Computed values

W-Ir-Cu-Al compound WIrCuAl₃ (P2/m) by DFT-HSE06 (remark: doubtful: it includes the strain energy of another functional's geometry) -> energy of formation -0.10 eV/atom
magnesium zirconium telluride Mg₆ZrTe₈ (Fm3̄m) by DFT-PBEsol -> bulk modulus 43 GPa
Th₄N₄ClF₃ (Cm) by SCAN+rVV10 (remark: doubtful: it includes the strain energy of another functional's geometry) -> energy of mixing from ThNF and ThNCl in the R-3m structure 65.48 meV/atom
hafnium gold tin nitride Hf₄AuSnN₂ (P6̄m2) by r2SCAN+rVV10 -> density of states within about 0.2 eV of the Fermi level 0.342 states/eV per atom
CdTl₄Sb₄Te (R3m) by vdW-DF2 -> volume 43.1 Å³/atom
Na2LiRhH6 (P-3m1), +1.6% biaxial strain in the (0001) plane by DFT-PBEsol -> theoretical band gap 2.87 eV
rubidium potassium lanthanum chloride RbK₂LaCl₆ (R3) by r2SCANh -> theoretical band gap 6.68 eV
Rh2NiIn4 (I4/mmm) by SevenNet-0 (machine-learned potential) -> lowest optical phonon at the zone centre (negative if imaginary) 30.21 cm⁻¹
Ag2In (C2/c) by DFT-PBEsol -> volume 18.3 Å³/atom
dysprosium ruthenium phosphide DyRu₂P₂ (I4/mmm) by DFT-PBEsol -> lowest optical phonon at the zone centre (negative if imaginary) 115.6 cm⁻¹
orthorhombic MgSiN₂, (001)-plane biaxial strain: +1.6%, cell clamped out of plane by DFT-PBEsol -> static permittivity 9.3; vs lab value: unstrained MgSiN2 (Pna21): static permittivity = 10 (powder)
V-Pt-Ni compound VPtNi (P6̄m2) by DFT-PBEsol -> energy of formation -0.36 eV/atom
silver aluminum tin telluride AgAlSnTe₄ (I4̄) by DD-RSH-CAM -> theoretical smallest direct gap 1.661 eV
scandium tantalum niobium oxide Sc₂TaNbO₈ (P2) by DFT-HSE06 (remark: without LO-TO splitting) -> top optical phonon 839 cm-1
IBrCl2 (Cm) by DD-PBE0 -> theoretical band gap 2.47 eV
wolframite-type MgWO₄ by TM -> energy of formation -2.48 eV/atom; vs lab value: formation enthalpy = -1535 kJ/mol (monoclinic, 298 K)
Ba-Mg-Ga-Al compound BaMgGa₂Al (I4̄m2) by DFT-PBEsol -> elastic constant C33 80.36 GPa, elastic constant C44 50.43 GPa, Poisson's ratio (Hill average) 0.203, longitudinal speed of sound in a polycrystal 4.613 km/s, transverse speed of sound in a polycrystal 2.817 km/s, elastic Debye temperature 324.8 K
Ba₃CaN₂O (P4/mmm) by SevenNet-0 (machine-learned potential) (remark: doubtful: the cell is unstable against strain in DFT) -> bulk modulus 55 GPa
hafnium titanium nitride Hf₂Ti₂N₃ (I4/mmm) by MACE-MPA-0 (machine-learned potential) -> bulk modulus 228 GPa
Ti-Cu-Ga compound TiCu₂Ga (P6₃/mmc) by SevenNet-l3i5 (machine-learned potential) -> lowest optical phonon at the zone centre (negative if imaginary) 78.69 cm⁻¹
Cu₂GaBTe₄ (I4̄) by TASK -> theoretical band gap 1.31 eV
Pd-Pt-In compound Pd₂PtIn₃ (P3̄m1) by DFT-r2SCAN (remark: doubtful: the k-mesh, or the interpolation on it, may be too coarse) -> lattice constant a 4.613 Å, lattice constant c 5.722 Å
Y-Li-Au compound YLiAu₄ (R3m) by HSEsol -> density of states within about 0.2 eV of the Fermi level 0.448 states/eV per atom
BaIr2O6 (P-31m) by DFT-PBEsol -> bulk modulus 95 GPa